Computed values

1. Sn₃S₅Se (#156), under biaxial strain of -2.25% in the (0001) plane: DFT-PBEsol calculated Eg 0.49 eV
2. gallium(II) sulfide (#160): DFT-PBE calculated Eg 1.51 eV [experiment: GaS (3-layer polytype, R3m): band gap = 2.53 eV (nanostructure, optical)]